Simulation summary

compound & symmetry & case & functional & remark & result & lab value \\
\hline
IrGa & Pnma & on the lattice of IrSi & DFT-r2SCAN & - & density of electronic states g(E) within roughly 0.4 eV on either side of the Fermi level 0.546 states/eV per atom & - \\
NiCo3Si8 & Cmmm & -1.6% biaxial strain in the (001) plane & DFT (LDA) & - & density of electronic states g(E) within roughly 0.4 eV on either side of the Fermi level 0.268 states/eV per atom; ΔE vs. the undeformed cell 6.941 meV atom⁻¹; average in-plane stress (σ_xx + σ_yy)/2 (tensile > 0) -5.840 GPa & - \\
Ta5CoRu5Pt & Imm2 & +6.75% shear strain between [010] and [001] & DFT-HSE06 & - & density of electronic states g(E) within roughly 0.4 eV on either side of the Fermi level 0.479 states/eV per atom & - \\
CsPdAu3C6N6 & P312 & - & TPSS & doubtful: the average over energy may be far from the value at the Fermi level itself, and can even change the other way & density of electronic states g(E) within roughly 0.4 eV on either side of the Fermi level 0.329 states/eV per atom & - \\
Au8In2Sb & C2/m & - & DFT-PBEsol & - & density of electronic states g(E) within roughly 0.4 eV on either side of the Fermi level 0.326 states/eV per atom & - \\
SrCd2YTe4 & P2/m & - & r2SCAN-L & doubtful: the average over energy may be far from the value at the Fermi level itself, and can even change the other way & density of electronic states g(E) within roughly 0.4 eV on either side of the Fermi level 0.372 states/eV per atom & - \\
Pd3Pt3Ge8 & Pm & Pm order with 50% unlike pairs & DFT-PBEsol & - & density of electronic states g(E) within roughly 0.4 eV on either side of the Fermi level 0.349 states/eV per atom; configurational energy relative to the ordered P2/m structure containing 100% unlike pairs 1.539 meV atom⁻¹ & - \\
Hf3Ti3Ni4Zn2 & I4/mmm & I4/mmm order with 100% unlike pairs & DFT-r2SCAN & - & density of electronic states g(E) within roughly 0.4 eV on either side of the Fermi level 1.082 states/eV per atom & - \\
Co2AlIn & P-3m1 & on the lattice of Rh2AlIn & DFT (LDA) & - & density of electronic states g(E) within roughly 0.4 eV on either side of the Fermi level 0.903 states/eV per atom; spin polarization around the Fermi energy -9.23 %; highest spin moment of any atom 0.590 μB & - \\
ZrV2O6 & Cm & spins up-up-down & DFT-PBEsol & - & density of electronic states g(E) within roughly 0.4 eV on either side of the Fermi level 0.601 states/eV per atom; spin polarization around the Fermi energy 22.63 %; highest spin moment of any atom 1.071 μB; energy relative to the ferromagnetically initialized solution 74.06 meV per V atom & - \\
Fe2S3N & Pm & - & AM05 & - & density of electronic states g(E) within roughly 0.4 eV on either side of the Fermi level 0.598 states/eV per atom; spin polarization around the Fermi energy -32.14 %; highest spin moment of any atom 0.869 μB & - \\
Ta4Se3S5 & Cm & Cm order with 58% unlike pairs & rSCAN & - & density of electronic states g(E) within roughly 0.4 eV on either side of the Fermi level 0.441 states/eV per atom & - \\
Mn3Sn2 & Pnma & -0.75% biaxial strain in the (001) plane & DFT-r2SCAN & - & density of electronic states g(E) within roughly 0.4 eV on either side of the Fermi level 0.625 states/eV per atom; spin polarization around the Fermi energy -30.18 %; highest spin moment of any atom 3.291 μB & unstrained Mn3Sn2 (Pnma): ordered moment = 2.3 μB (powder, for Mn, neutron diffraction at low temperature) \\
Zr5BSn3 & P6_3/mcm & +0.5% uniaxial strain along [1-100] & DFT-PBEsol & - & density of electronic states g(E) within roughly 0.4 eV on either side of the Fermi level 0.589 states/eV per atom; ΔE vs. the undeformed cell 0.290 meV atom⁻¹; uniaxial normal stress (compression negative) 1.044 GPa & - \\
tungsten(V) fluoride & C2/m & - & r2SCAN+D3(BJ) & - & density of electronic states g(E) within roughly 0.4 eV on either side of the Fermi level 0.738 states/eV per atom & - \\
MoCoPt2 & Pmm2 & spins 90° spiral & DFT-r2SCAN & - & density of electronic states g(E) within roughly 0.4 eV on either side of the Fermi level 0.645 states/eV per atom; highest spin moment of any atom 2.171 μB & - \\
Ti2Pt8Zn3InGa2 & I4/mmm & - & DFT (LDA) & - & density of electronic states g(E) within roughly 0.4 eV on either side of the Fermi level 0.432 states/eV per atom & - \\
Sc8C2N2Se3S & C2/m & -1.5% biaxial strain in the (001) plane & DFT-r2SCAN & - & density of electronic states g(E) within roughly 0.4 eV on either side of the Fermi level 0.265 states/eV per atom; ΔE vs. the undeformed cell 6.707 meV atom⁻¹; average in-plane stress (σ_xx + σ_yy)/2 (tensile > 0) -4.549 GPa & - \\
Hf10In6N & P-31m & - & DFT-PBEsol & - & density of electronic states g(E) within roughly 0.4 eV on either side of the Fermi level 0.749 states/eV per atom & - \\
TaW3Se7Te & P3m1 & - & rVV10 & - & density of electronic states g(E) within roughly 0.4 eV on either side of the Fermi level 0.274 states/eV per atom & - \\
In4Ga4SeSTe6 & Pm & - & DFT (LDA) & - & density of electronic states g(E) within roughly 0.4 eV on either side of the Fermi level 0.388 states/eV per atom & - \\
La3IrCuNiAl3 & P-62m & - & DFT-r2SCAN & - & density of electronic states g(E) within roughly 0.4 eV on either side of the Fermi level 0.659 states/eV per atom & - \\
Ti3MoPd2 & P-3m1 & at 16 GPa & BEEF-vdW & - & density of electronic states g(E) within roughly 0.4 eV on either side of the Fermi level 0.983 states/eV per atom & - \\
CrPt & P4/mmm & - & SCAN & - & density of electronic states g(E) within roughly 0.4 eV on either side of the Fermi level 0.780 states/eV per atom; highest spin moment of any atom 2.331 μB & CrPt (CuAu (L1_0) type, P4/mmm): ordered moment = 2.24 μB (for Cr, 298 K, neutron diffraction) \\